DFT results

crystal & symmetry & system & experimental value & method & volume [Å3/atom] \\
\hline
Ru2ZrSn & Fm-3m & - & - & r2SCAN & 16.7 \\
CsNaPtSb$_{2}$ & Cmcm, orthorhombic & - & - & r2SCAN+rVV10 & 31.2 \\
Ra$_{3}$BiO$_{3}$Br$_{3}$ & P2$_{1}$/m, monoclinic & - & - & r2SCAN+rVV10 & 29.4 \\
CuO & I41/acd & - & CuO (C2/c): volume 10.13 Å³/atom (diffraction) & r2SCAN & 9.7 \\
TlAgP$_{2}$S$_{6}$ & P-31c, trigonal & - & - & r2SCAN+rVV10 & 21.9 \\
FeCoNiGe & Pmn2$_{1}$, orthorhombic & - & - & r2SCAN & 11.7 \\
MnMo$_{2}$O$_{4}$ & R-3m, rhombohedral & - & - & r2SCAN+U & 12.5 \\
Na$_{2}$ZnGe & P6$_{3}$/mmc, hexagonal & - & Na2ZnGe (Cmcm): volume 23.45 Å³/atom (167 K, diffraction) & r2SCAN & 21.5 \\
LuOBr (lutetium oxybromide) & P4/nmm, tetragonal & - & volume 19.73 Å³/atom (293 K, diffraction) & rev-vdW-DF2 & 19.7 \\
ScCuB4 & Cmmm & - & - & PBE & 9.2 \\
Na$_{2}$OsTaO$_{6}$ & P2$_{1}$/m, monoclinic & - & - & r2SCAN & 11.3 \\
TiTa$_{2}$Be$_{2}$ & P4/mbm, tetragonal & - & - & r2SCAN & 13.9 \\
CaSiF6 & R-3 & - & - & HSE06 & 15.2 \\
Cs2P4S11 & C2 & - & - & r2SCAN+rVV10 & 26.3 \\
CuFeCl6 & R3 & - & - & r2SCAN+rVV10 & 22.2 \\
V$_{2}$InN & P6$_{3}$/mmc, hexagonal & nonmagnetic calculation & - & r2SCAN & 13.3 \\